Benchmark for C7H8O5 (C2/c)

### Volume
| source | value | notes |
|---|---|---|
| measured | 9.26 Å³/atom | diffraction |
| r2SCAN+rVV10 | 8.63 Å³/atom | calculated |